Computed values

r2SCAN gives tetragonal Pd40 Sc1 Sn8 Y7 (space group I4/mmm, #139) a mean atomic volume of 17.9 Å³/atom.
r²SCAN+rVV10 predicts that tetragonal Br6 Cs2 Hg1 Pd1 (space group I4/mmm, #139) has a mean atomic volume of 33.2 Å³/atom.
r2SCAN predicts that BaSnSb2 (space group I4/mcm) has a mean atomic volume of 34.3 Å³/atom.
r²SCAN0 gives rhombohedral Ca8 F48 Pt7 Si1 (space group R-3, #148) a mean atomic volume of 14.6 Å³/atom.
r2SCAN gives rhombohedral Br6 Rb3 Sn1 (space group R-3, #148) a mean atomic volume of 41.4 Å³/atom.
r2SCAN predicts that tetragonal calcium molybdenum oxide (CaMoO4) (space group P4/nbm, #125) has a mean atomic volume of 12.8 Å³/atom. In experiments on CaMoO4 (I41/a), the volume is 12.99 Å³/atom (298 K, diffraction).
r²SCAN+rVV10 gives monoclinic Mg6 Sr1 Zn3 (space group P2_1/m, #11) a mean atomic volume of 22.0 Å³/atom.
PBEsol predicts that monoclinic C3 Mo2 Nb2 (space group C2/m, #12) has a mean atomic volume of 11.8 Å³/atom.
HSE06 predicts that tetragonal Ge1 Hf2 O8 Zr1 (space group I-42m, #121) has a mean atomic volume of 10.8 Å³/atom.
HSE06 gives Pb5O4(SO4) (space group P21/c) a mean atomic volume of 18.9 Å³/atom. Experimentally, it has a volume of 17.52 Å³/atom (diffraction).
r2SCAN gives epsilon-titanium(II) oxide a mean atomic volume of 10.2 Å³/atom. As measured, TiO (Fm-3m) has a volume of 9.89 Å³/atom (diffraction).
r²SCAN+rVV10 predicts that rock-salt lead monoselenide has a mean atomic volume of 28.9 Å³/atom. As measured, PbSe (Fm-3m) has a volume of 28.67 Å³/atom (298 K, diffraction).
r2SCAN predicts that orthorhombic Pt2 Ta1 (space group Immm, #71) has a mean atomic volume of 15.8 Å³/atom. When Pt2 Ta1 (Cmcm) is measured, the volume is 15.90 Å³/atom (diffraction).
r2SCAN gives Ruddlesden-Popper distrontium titanate (no spin) a mean atomic volume of 13.6 Å³/atom. In experiments on Sr2TiO4 (I4/mmm), the volume is 13.58 Å³/atom (diffraction).
r2SCAN gives tetragonal Al2 Au1 Ti1 (space group P4/mmm, #123) a mean atomic volume of 15.7 Å³/atom.
r2SCAN gives HfCoIn (space group Cmcm) a mean atomic volume of 18.3 Å³/atom.
r2SCAN predicts that orthorhombic Au2 O3 Si1 (space group P2_12_12_1, #19) has a mean atomic volume of 14.3 Å³/atom.
r²SCAN+rVV10 gives NaCo2In9 (space group P6/mmm) a mean atomic volume of 22.6 Å³/atom.
r2SCAN gives hexagonal Sc3 Si3 V2 (space group P6_3/mcm, #193) a mean atomic volume of 16.6 Å³/atom.
r2SCAN predicts that cubic Np1 Sn3 (space group Pm-3m, #221) has a mean atomic volume of 25.7 Å³/atom. Experimentally, it has a volume of 24.77 Å³/atom (diffraction).
r²SCAN+U gives monoclinic Ba1 O9 V4 (space group P2/c, #13) a mean atomic volume of 12.0 Å³/atom. In experiments on Ba1 O9 V4 (P2/c), the volume is 11.75 Å³/atom (293 K, diffraction).
r²SCAN+rVV10 predicts that cubic O1 Ti1 Zr3 (space group Pm-3m, #221) has a mean atomic volume of 17.8 Å³/atom.
r2SCAN predicts that orthorhombic N1 Ti3 Zn1 (space group Cmcm, #63) has a mean atomic volume of 13.5 Å³/atom.
r2SCAN predicts that sodalite-type Ca4Al6O12S (space group I-43m, #217) has a mean atomic volume of 15.9 Å³/atom.